DFT results

Cu2SrTe2 in #164
functional: SevenNet-l3i5 (machine-learned potential)
softest optical mode frequency at q = 0 (negative if unstable): 34.53 cm^-1

NiIr2 in #164
functional: PBEsol
magnetic moment per atom: 0.0 Bohr magnetons per atom

PdCo3Ni2 in #187, -1.5% equibiaxial strain in (11-20), other strain components zero
functional: PET-OMat-S (machine-learned potential)
E_strain: 6.920 meV per atom
average in-plane normal stress (+ tensile, − compressive): -6.384 GPa

SO2 in Aea2, at 2 GPa
functional: BEEF-vdW
remark: without LO-TO splitting
highest Γ-point phonon frequency: 1245 cm^-1
measured: SO2 (Aea2) at ambient pressure: highest zone-centre phonon 1322 cm⁻¹ (infrared absorption)

TaNS in R-3m
functional: optPBE-vdW
calculated minimum direct band gap: 0.800 eV

rhombohedral LaGaO3 in R-3c
functional: MS2
calculated VBM–CBM gap: 3.9 eV
measured: LaGaO3 (orthorhombic perovskite, Pnma): band gap 4.4 eV

Ta2CaO6 in #12
functional: PET-OMAD-S (machine-learned potential)
average volume per atom: 14 Å^3/atom
measured: Ta2CaO6 (Pnma): volume 12.41 Å³/atom (diffraction)

WNb2B6 in #166
functional: PBEsol
average volume per atom: 9 Å^3/atom